Benchmark for CH6N2O3 (Pbcn)

Volume
- calculated, r2SCAN+rVV10: 8.14 Å³/atom
- expt.: 8.70 Å³/atom (diffraction)